DFT results

Within RPBE, LaBiGa2O6 (R32) is found to have a volume of 12.6 A^3/atom. TaTiGe2Si2 (F222) was studied in PBE, where its volume equals 15.3 A^3/atom. Within LDA, alpha-copper indium selenide (at 0.5 GPa) is found to have a volume of 23.5 A^3/atom. As measured, CuInSe2 (I-42d) at ambient pressure has a volume of 24.30 Å³/atom (293 K, diffraction). Within r2SCAN, Pb3Ge5 (P3m1) is found to have a volume of 28.7 A^3/atom. Within SevenNet-0+D3(BJ) (machine-learned potential), NaLaTi2O6 (sodium lanthanum titanate) (Amm2) (+1.2% biaxial strain in the (010) plane) is found to have a volume of 11.9 A^3/atom. Within PBE, SrMg (Pm-3m) is found to have a volume of 36.6 A^3/atom. Within LDA, Ni9GaAl2 (P4/mmm) (+3% uniaxial strain along [100]) is found to have a volume of 10.7 A^3/atom. Within SevenNet-l3i5 (machine-learned potential), Cs2LiVO4 (Cmc21) (-2% biaxial strain in the (001) plane) is found to have a volume of 19.4 A^3/atom. As measured, unstrained Cs2LiVO4 (Cmc21) has a volume of 19.02 Å³/atom (diffraction). ordered MoS1.5Se0.5 (P-3m1) (+2% biaxial strain in the (0001) plane) was studied in PBE+D3(BJ), where its volume equals 18.5 A^3/atom. Within SevenNet-0 (machine-learned potential), AgCoO4 (Amm2) (remark: doubtful: it relaxed to a cell whose proportions differ from the given one's by over 8%) is found to have a volume of 11.4 A^3/atom. Within r2SCAN, NbW2Mo3 (C2/m) is found to have a volume of 16.1 A^3/atom. BaCoSO (Cmcm) (+2.25% uniaxial strain along [010]) was studied in CHGNet 0.3.0 (machine-learned potential), where its volume equals 20.3 A^3/atom. Within PBE, HfMoO5 (Pm) (+3% uniaxial strain along [100]) is found to have a volume of 14.1 A^3/atom. 2H-germanium (+1.2% biaxial strain in the (0001) plane) was studied in PBE, where its volume equals 24.6 A^3/atom. Experimentally, unstrained Ge (Fd-3m) has a volume of 22.63 Å³/atom (298 K, diffraction). Sn3SiO8 (Pmmm) (Pmmm order with 0% unlike pairs) was studied in PBE, where its volume equals 11.5 A^3/atom. ordered Ni2Si0.5Ge0.5O4 (F-43m) (-4.5% biaxial strain in the (001) plane) was studied in rigid-ion Morse (force field), where its volume equals 9.4 A^3/atom.